HSE06 run on RbCN3O6 (space group P2_1/c, No. 14) finished: calculated direct gap Eg^dir = 3.65 eV, calculated fundamental gap including spin–orbit effects = 3.63 eV
HSE06 run on BaAg2F4 (space group I41/a) finished: calculated direct gap Eg^dir = 3.40 eV, calculated fundamental gap including spin–orbit effects = 3.36 eV
HSE06 run on Fr4H3F (space group Pm-3m, No. 221) finished: calculated direct gap Eg^dir = 2.67 eV, calculated fundamental gap including spin–orbit effects = 2.63 eV, calculated lowest direct energy gap with spin–orbit effects = 2.63 eV
HSE06 run on Mn5Co2Sr9O21 (space group C2/c, No. 15) finished: calculated direct gap Eg^dir = 3.49 eV
HSE06 run on K2PdS2O8 (space group P-1, No. 2) finished: calculated direct gap Eg^dir = 3.74 eV, calculated fundamental gap including spin–orbit effects = 3.68 eV
HSE06 run on Na2PbUBr8 (space group P2/m) finished: calculated direct gap Eg^dir = 2.28 eV
HSE06 run on KAg3CdC6N6 (space group P312, No. 149) finished: calculated direct gap Eg^dir = 3.56 eV, calculated fundamental gap including spin–orbit effects = 3.52 eV
HSE06 run on K6O2IBr (space group P4/mmm, No. 123) finished: calculated direct gap Eg^dir = 2.28 eV, calculated fundamental gap including spin–orbit effects = 2.27 eV, calculated lowest direct energy gap with spin–orbit effects = 2.27 eV
HSE06 run on ScSeCl (space group Pmmn) finished: calculated direct gap Eg^dir = 2.37 eV, calculated fundamental gap including spin–orbit effects = 2.23 eV
r2SCAN+rVV10 run on SnDyRbCl6 (space group P312, No. 149) (remark: 4f levels left out) finished: calculated direct gap Eg^dir = 4.23 eV, calculated fundamental gap including spin–orbit effects = 3.99 eV, calculated lowest direct energy gap with spin–orbit effects = 3.99 eV
HSE06 run on KRbAs3 (space group Fmmm, No. 69) finished: calculated direct gap Eg^dir = 0.84 eV, calculated fundamental gap including spin–orbit effects = 0.84 eV
HSE06 run on mozartite CaMnSiO5H finished: calculated direct gap Eg^dir = 3.14 eV
HSE06 run on C2H8ClN5O (space group P-1) finished: calculated direct gap Eg^dir = 5.85 eV, calculated fundamental gap including spin–orbit effects = 5.76 eV
HSE06 run on NaK2IBr6 (space group P-1, No. 2) finished: calculated direct gap Eg^dir = 2.47 eV, calculated fundamental gap including spin–orbit effects = 2.25 eV, calculated lowest direct energy gap with spin–orbit effects = 2.34 eV
HSE06 run on Zn3MgO4 (space group Pmn2_1, No. 31) finished: calculated direct gap Eg^dir = 3.21 eV, calculated fundamental gap including spin–orbit effects = 3.20 eV [measured: Mg0.25Zn0.75O (alloy, wurtzite, P63mc): band gap = 3.8 eV (film, 300 K, optical absorption)]
HSE06 run on CeRbSi2O6 (space group C2/c, No. 15) finished: calculated direct gap Eg^dir = 4.42 eV
HSE06 run on LaMoO5 (space group P21/c) finished: calculated direct gap Eg^dir = 3.81 eV, calculated fundamental gap including spin–orbit effects = 3.73 eV
HSE06 run on Ca2SeAt2 (space group R-3m) finished: calculated direct gap Eg^dir = 3.73 eV, calculated fundamental gap including spin–orbit effects = 2.36 eV, calculated lowest direct energy gap with spin–orbit effects = 2.82 eV
HSE06 run on C10H10BiN11 (space group Cmc2_1, No. 36) finished: calculated direct gap Eg^dir = 4.02 eV, calculated fundamental gap including spin–orbit effects = 3.49 eV, calculated lowest direct energy gap with spin–orbit effects = 3.53 eV
HSE06 run on BaSbP2O8 (space group P-3, No. 147) finished: calculated direct gap Eg^dir = 1.42 eV, calculated fundamental gap including spin–orbit effects = 1.22 eV
HSE06 run on CsHgNiF6 (space group Imma) finished: calculated direct gap Eg^dir = 3.33 eV, calculated fundamental gap including spin–orbit effects = 3.32 eV
HSE06 run on C14H20BN (space group P2_1/m, No. 11) finished: calculated direct gap Eg^dir = 3.62 eV, calculated fundamental gap including spin–orbit effects = 3.62 eV
HSE06 run on NpCo2Ag2S6 (space group C2/m, No. 12) finished: calculated direct gap Eg^dir = 1.57 eV
HSE06 run on ErLi2SbS4 (space group P2/m, No. 10) (remark: 4f levels left out) finished: calculated direct gap Eg^dir = 2.43 eV, calculated fundamental gap including spin–orbit effects = 1.99 eV, calculated lowest direct energy gap with spin–orbit effects = 2.38 eV